First-principles data

Measurements on ZnTe (F-43m) find a volume of 28.08 Å³/atom (diffraction). According to DFT (PBEsol), ZnTe [F-43m] has an atomic volume of 27.9 Å3/atom. According to mBJ, the Mg_Zn[0] defect in ordered Mg0.5Cd0.25Zn0.25O [Pm, #6] (32 atoms/cell) has a computed largest energy gap near the Fermi level of 2.991 eV and a computed HOMO-LUMO gap of 2.991 eV. At the DFT (PBEsol) level, the In_Y[0] defect (site 1 of 2) in ordered YSc0.5In0.5N2 [R3m, #160] (vs. pure elements, 32 atoms/cell) shows a defect formation energy of 4.12 eV. According to DFT (PBEsol), AlInO3 [R32, #155] (remark: doubtful: it includes the strain energy of another functional's geometry) has an E_form of -2.26 eV/atom. At the PET-MAD-S 1.6+D3(BJ) (machine-learned potential) level, the (110) surface plane of cubic GaSb (8.8 Å slab) shows a surface formation energy of 0.69 J/m². According to DFT (PBEsol), the Co_i[0] defect in CoHfSi [Imm2, #44] ((110) biaxial strain ε = -0.75% (indexed on the ordered crystal's axes), 24 atoms per cell) has a cell spin magnetic moment of 0.006 μB and a highest spin moment of any atom of 0.001 μB. At the r2SCAN+D3(BJ) level, Bi substituting for Sn in α-SnO [P4/nmm] (1 in 16) shows a substitution energy E_sub of 1.50 eV. According to DFT (PBEsol), NiPdV [Imm2, #44] has a N(E) within ~0.2 eV of E_F of 0.914 states/eV per atom and a Fermi-surface average of v_F of 3.277 10⁵ m/s. At the DFT (r2SCAN) level, the C_i[0] defect in CHfN3Zr3 [R3m, #160] (32 atoms/cell) shows a N(E) within ~0.4 eV of E_F of 0.275 states/eV per atom. Measurements on bulk PbWO4 (I41/a) find a band gap of 4.7 eV (thermoluminescence and photocurrent). According to HSE06@PBE, the (001) surface of scheelite-type PbWO4 [I41/a] (5.8 Å film) (remark: doubtful: the step to a band edge, which was taken from another method's bands, may not hold here) has a computed bandgap energy of 3.95 eV. According to CHGNet 0.3.0 (machine-learned potential), Al8TaTi [P2/m, #10] has an atomic volume of 16.6 Å3/atom. According to PET-MAD-S 1.6 (machine-learned potential), Mo2Si6Ti [C222, #21] has an E_form of -0.46 eV/atom.